Computed values

At the evGW0@r2SCAN level, tin silicide (SnSi₃) (P-4m2) shows a calculated energy band gap of 0.8 eV.
According to hybrid DFT (HSE06), scandium indium aluminum antimonide (Sc₂InAl₃Sb₆) (Pm) has a calculated energy band gap of 0.0 eV.
At the GLLB-SC level, TiHf₂SiO₈ (I-4m2) (9 GPa) shows a calculated energy band gap of 6.5 eV.
At the HISS level, PtNiGe2Si2 (R-3m) (+2.4% uniaxial strain along [0001], other dimensions held) shows a calculated energy band gap of 0.0 eV.
According to DFT (PBEsol), Ag2MnInO4 (C2/m) has a calculated energy band gap of 0.0 eV.
At the HSE06+D3(BJ) level, C6N6O3 (P63/m) (at 2 GPa) shows a calculated energy band gap of 3.5 eV.
According to DSH, indium gallium phosphide (InGaP₂) (P3m1) has a calculated energy band gap of 1.5 eV. In experiments on Ga0.5In0.5P (alloy, F-43m), the band gap is 1.9 eV (298 K, direct, random alloy (disordered Ga/In)).
According to rVV10, AlGaNAs (R3m) has a calculated energy band gap of 0.0 eV.
At the TASK level, Bi₃S₃O₂ (I4/mmm) shows a calculated energy band gap of 1.0 eV.
According to AM05, HfRb₂Cl₄Br₂ (I4/mmm) has a calculated energy band gap of 3.6 eV.
According to DD-r2SCANH, francium sodium chloride (Fr₂Na₃Cl₅) (C2/m) has a calculated energy band gap of 7.8 eV.
According to DSH, rock-salt strontium oxide has a calculated energy band gap of 6.4 eV. Measurements on SrO (Fm-3m) find a band gap of 6.1 eV (rocksalt, powder, O K-edge XES and XAS).
At the DFT (r2SCAN) level, SnMgP₂O₈ (C2/m) ((100) plane strained biaxially by -1.5%, remaining dimensions unchanged) shows a calculated energy band gap of 3.9 eV.
At the HSE06+D3(BJ) level, zirconium molybdate (P-3m1) shows a calculated energy band gap of 4.7 eV.
At the HSEsol level, BaSrLaHfO6 (Cm) (remark: doubtful: a missing or small moment may come from starting with too little spin, or none) shows a calculated energy band gap of 0.0 eV.
At the hybrid DFT (HSE06) level, BaMg3 (P63/mmc) shows a calculated energy band gap of 0.0 eV.
According to DFT (PBEsol), Pt₂Pd₂Zn intermetallic (Immm) has a calculated energy band gap of 0.0 eV.
According to hybrid DFT (HSE06), rock-salt MgSe (Fm-3m) (+1.2% uniaxial strain along [001]) has a calculated energy band gap of 2.6 eV. Experimentally, unstrained MgSe (zinc blende, F-43m) has a band gap of 4.05 eV (300 K).
According to WC, Hf2GeN4 (P-3m1) has a calculated energy band gap of 0.5 eV.
According to revM06, silver mercury gallium telluride (AgHg₂GaTe₄) (I-42m) has a calculated energy band gap of 1.9 eV.
According to DD-r2SCANH, LaSeCl (F-43m) has a calculated energy band gap of 4.6 eV.
At the M06-SX level, SnGe₃C₂ (P3m1) (5 GPa) shows a calculated energy band gap of 0.0 eV.
At the hybrid DFT (HSE06) level, Al₄C₂SSe (I-4) shows a calculated energy band gap of 2.3 eV.
At the M11 level, Zn₄S₂SeTe (Cm) shows a calculated energy band gap of 6.9 eV.